Computed values

When tetragonal Ta-Cr-Cu compound Ta₂CrCu (space group P4/mmm) is calculated with optB86b-vdW, the volume per atom is 14.8 Å^3/atom.
We ran rev-vdW-DF2 on TiPt2S2Se4 (space group Cm) and found that its calculated minimum vertical band gap is 0.381 eV.
We ran vdW-DF-C09 on tetragonal Cs₂VBr₄I₂ (space group I4/mmm) (remark: doubtful: the cells may be in different spin or electronic states, so their differences needn't come from the stated change) and found that its DOS near EF (about ±0.2 eV) is 0.811 states/eV per atom.
When trigonal ordered MnSe₀.₅Te₀.₅ (space group P3m1) (on the lattice of Cd2SeTe) is calculated with HSE06, the average distance from each atom to its closest neighbor is 2.698 Å and the ⟨dNN⟩ (Mn site, 4-fold coordination) is 2.755 Å.
We ran vdW-DF2 on trigonal NaCaLaBr₆ (sodium calcium lanthanum bromide) (space group P3) (remark: doubtful) and found that its hole conductivity effective mass (directional harmonic mean) is 2.572 m_e.
We ran HSE06 on tetragonal Hf-Ru-Zn compound Hf₄Ru₃Zn (space group P4/mmm) and found that its volume per atom is 17.1 Å^3/atom.
When monoclinic AgHgF₅ (silver mercury fluoride) (space group C2/m) (on the lattice of CuHgF5) is calculated with optB86b-vdW, the DOS near EF (about ±0.2 eV) is 0.515 states/eV per atom.
When cubic K2TeBr6 (space group Fm-3m) (-1% uniaxial strain along [001]) is calculated with HSE06, the calculated electronic band gap is 2.56 eV. When unstrained K2TeBr6 (P21/c) is measured, the optical gap is 2.17 eV (optical).
We ran rVV10 on monoclinic SbCl₅ (space group P2₁/c) (at 2 GPa) and found that its hole conductivity effective mass (directional harmonic mean) is 2.231 m_e.
When hexagonal Mo-Ga compound MoGa₂ (space group P6₂22) is calculated with PBEsol, the volume per atom is 17.4 Å^3/atom.
When orthorhombic LiMgFeO₃ (lithium magnesium iron oxide) (space group Imm2) is calculated with DD-RSH-CAM, the magnetization M is 0.00 μB/atom.
When orthorhombic MgHg₄Zn₂Te₇ (magnesium mercury zinc telluride) (space group Imm2) is calculated with r²SCAN, the calculated minimum vertical band gap is 0.379 eV.